Calculated properties

r²SCAN gives TiNb$_4$Mo (space group F$\bar{4}$3m) (in the TiV$_4$Mo lattice) a bulk modulus of 382 GPa.
r²SCAN gives monoclinic MgIn2SeSTe2 (space group Cm) a V/N of 31.7 A^3/atom.
BEEF-vdW gives Ti$_2$VIr$_2$CoAl$_2$ (space group I$\bar{4}$) (remark: doubtful: it includes the strain energy of another functional's geometry) a formation energy from the elements of -0.67 eV/atom.
r²SCAN predicts that MgHg2ZnSe4 (space group Aem2) (remark: doubtful: it includes the strain energy of another functional's geometry) has a formation energy from the elements of -0.68 eV/atom.
v2-sregTM gives C$_{14}$H$_{18}$Br$_2$At$_2$N$_2$ (space group P$\bar{1}$) a calculated band gap E$_g$ of 2.60 eV.
rigid-ion Morse (force field) predicts that BaAl$_2$O$_4$ (barium aluminate) (space group P6$_3$22) (uniaxial strain ε = -1.2% along [0001]) has a V/N of 14.7 A^3/atom. In the lab, unstrained BaAl2O4 (P6322) shows a volume of 14.88 Å³/atom (diffraction).
GGA-PBEsol predicts that AuIn2 (space group Pnma) (+1.6% biaxial strain in the (100) plane) has a calculated band gap E$_g$ of 0.00 eV. In experiments on unstrained AuIn2 (Fm-3m), the band gap is 0 eV (a metal, no gap).
mBJ gives Cd3HgSe2Te2 (space group Amm2) a CBM effective mass of 0.11 mₑ.
HSE gives CaIr$_2$In$_7$ (space group I4/mmm) a bulk modulus of 74 GPa.
HSE predicts that Sr$_2$AgMg (space group P2$_1$/m) has a V/N of 36.5 A^3/atom.
CAM-B3LYP+SOC gives C12H16ZnN2S8 (space group C2/m) a calculated E$_g$ (direct) of 5.029 eV.
rVV10 predicts that SrRuAs (space group P4/nmm) has a N(E) within ~0.2 eV of E$_F$ of 0.680 states/eV per atom, an isotropic shear modulus μ (Hill approximation) of 26.12 GPa, an isotropic Young's modulus in the Voigt–Reuss–Hill (VRH) scheme of 62.18 GPa, a stiffness matrix element C11 of 102.8 GPa, a stiffness matrix element C12 of 29.40 GPa and a stiffness matrix element C13 of 18.78 GPa.
GGA-PBEsol predicts that Mg$_3$ZnSe$_2$Te$_2$ (space group Pmm2) has an elastic Debye temperature θ$_D$ of 212.4 K.
PET-MAD-S 1.6 (machine-learned potential) predicts that Al$_7$P$_2$AsSb$_4$ (space group R3m) has a V/N of 25.8 A^3/atom.
r²SCAN+rVV10 gives C$_{16}$H$_{11}$ClO (space group P1) a direction-averaged hole mass m$_h$ (harmonic mean) of 2.493 mₑ.
HSE gives Y$_2$RePt$_3$Si$_4$ (space group P$\bar{4}$m2) (biaxial ε$_∥$ = +3%, (001) plane) a calculated band gap E$_g$ of 0.00 eV.
RPA@r²SCAN predicts that HfPd$_5$ (space group Cmmm) has a formation energy from the elements of -0.66 eV/atom.
MS1 gives TaTcIrAl (space group F-43m) a N(E) within ~0.4 eV of E$_F$ of 0.059 states/eV per atom.
GGA-PBEsol predicts that TiCo$_4$Ni (space group F$\bar{4}$3m) has a stiffness matrix element C44 of 94.73 GPa, a maximum local spin moment of 1.357 Bohr magnetons, a Poisson's ratio (Voigt–Reuss–Hill average) of 0.311, a longitudinal acoustic velocity (polycrystalline average) of 6.152 km s⁻¹, a transverse sound velocity v$_t$ of the polycrystalline aggregate of 3.223 km s⁻¹ and an elastic Debye temperature θ$_D$ of 476.9 K.
MACE-MPA-0 (machine-learned potential) predicts that V$_2$CrMn (space group Fm$\bar{3}$m) has a longitudinal acoustic velocity (polycrystalline average) of 7.060 km s⁻¹, a transverse sound velocity v$_t$ of the polycrystalline aggregate of 3.623 km s⁻¹ and an elastic Debye temperature θ$_D$ of 524.7 K.
HSE gives MnRu4Pb3 (space group I4/mmm) (+1.6% biaxial strain in the (001) plane) a N(E) within ~0.4 eV of E$_F$ of 0.382 states/eV per atom and a maximum local spin moment of 4.392 Bohr magnetons.
SevenNet-0 (machine-learned potential) gives CuS$_2$F (space group C222$_1$) a V/N of 15.4 A^3/atom.
GW (G₀W₀@r²SCAN) gives Al$_2$S$_3$ (aluminum sulfide) (space group I4$_1$md) (in the Al$_2$Se$_3$ lattice) a calculated band gap E$_g$ of 5.04 eV. Experiment gives unstrained Al2S3 (wurtzite) a band gap of 4.1 eV (298 K).
GGA-PBEsol gives Cd$_3$SnSe$_2$Te$_2$ (space group R3m) a formation energy from the elements of -0.37 eV/atom.